DFT results

Ba8Rh3Ag (space group R-3m), neutral Ba interstitial, 24-atom cell
functional: r2SCAN+SOC
N(E) within ~0.4 eV of EF: 0.683 states/eV per atom

CHf2Ru6(1 1 1) (space group No. 225), 9.1 Å thick film
functional: r2SCAN
N(E) within ~0.2 eV of EF: 1.062 states/eV per atom

Ag4Sn3Sr2Zn (space group No. 115), neutral Ag vacancy (VAg) (site 2 of 3), 30-site supercell
functional: r2SCAN+SOC
N(E) within ~0.4 eV of EF: 0.451 states/eV per atom

Co2Cu2Al (space group I4/mmm), (101) surface, 8.2 Å film
functional: LDA
remark: doubtful: it includes the strain energy of another functional's geometry
surface energy per unit area: 2.7 J/m2

Al11LaRh (space group No. 2), neutral Rh interstitial (Rh_{i}), 26-site supercell
functional: PBEsol
N(E) within ~0.4 eV of EF: 0.393 states/eV per atom

TaTe6Zr2 (space group No. 12)
functional: r2SCAN
remark: doubtful: it includes the strain energy of another functional's geometry
E_f: -0.8 eV per atom

Ca2LaIr (space group Pnma), (010) surface, 9.6 Å film
functional: PBEsol
avg. NN distance rNN: 2.843 Å
vertical distance between the film's topmost and bottommost nuclei: 8.078 Å
smallest interatomic separation: 2.708 Å

Al5AsGa3N7 (space group No. 8), neutral N vacancy (VN) (site 6 of 7), 32-site supercell
functional: r2SCAN
N(E) within ~0.4 eV of EF: 0.085 states/eV per atom

TiMoCu (space group P4/nmm)
functional: PBEsol
lowest optical-branch frequency at the BZ center (negative for an imaginary mode): 119.0 cm^-1

pentavanadium octasulfide (space group No. 12)
functional: optPBE-vdW
N(E) within ~0.4 eV of EF: 0.671 states/eV per atom
electron spin polarization in an energy window around EF: 17.90 %
maximum local spin moment: 1.470 μB
lab value: ordered moment 1.5 μB (for V, neutron diffraction)

Sr2Al7Si (space group P-4m2)
functional: PBEsol
N(E) within ~0.4 eV of EF: 0.320 states/eV per atom

Bi2Hf3P2Ti(11-20) (space group No. 156), 9.4 Å thick film
functional: r2SCAN
N(E) within ~0.2 eV of EF: 0.415 states/eV per atom

ZrPtIn (space group F-43m), neutral Pt-on-In antisite, 24-atom cell
functional: HSE06
N(E) within ~0.4 eV of EF: 0.942 states/eV per atom

AuBa2Ge3In4 (space group No. 115)
functional: PET-MAD-S 1.6 (machine-learned potential)
E_f: -0.5 eV per atom

Al2As3In(0 1 0) (space group No. 9), 6.2 Å thick film
functional: AM05
remark: doubtful: it includes the strain energy of another functional's geometry
surface energy per unit area: 0.7 J/m2

Ga2Sc2Zr (space group No. 127)
functional: PBEsol
lowest optical-branch frequency at the BZ center (negative for an imaginary mode): 79.38 cm^-1

B2CaNbO6 (space group No. 148), neutral Nb vacancy (VNb), 40-site supercell
functional: r2SCAN
average outward relaxation of the first-neighbor shell around the defect: 0.292 Å
max. displacement of host atoms: 0.406 Å

Co2Nb (space group No. 227), Ru replacing Nb (RuNb), on 1 of 8 sublattice sites
functional: PET-OMat-S (machine-learned potential)
substitution energy E_sub: 0.2 eV

As3Ga5PSb(0 1 0) (space group No. 8), 8.1 Å thick film
functional: PBEsol
surface energy per unit area: 0.6 J/m2

LaCuIn2 (space group Cmcm), (110) surface, 8.3 Å film
functional: r2SCAN
vacuum work function: 4.1 eV

AgAu5Pd6(0 0 1) (space group No. 10), 6.9 Å thick film
functional: r2SCAN
vacuum work function: 5.3 eV

Ag7Cu (space group Cmmm), (100) surface, 19.4 Å film
functional: r2SCAN
avg. NN distance rNN: 2.752 Å
vertical distance between the film's topmost and bottommost nuclei: 19.02 Å
smallest interatomic separation: 2.662 Å

CuMoTi2(1 1 0) (space group No. 123), 6.7 Å thick film
functional: r2SCAN+SOC
remark: doubtful: it includes the strain energy of another functional's geometry
surface energy per unit area: 2.2 J/m2

Cu2NiSn4 (space group No. 166)
functional: r2SCAN
E_f: 0.0 eV per atom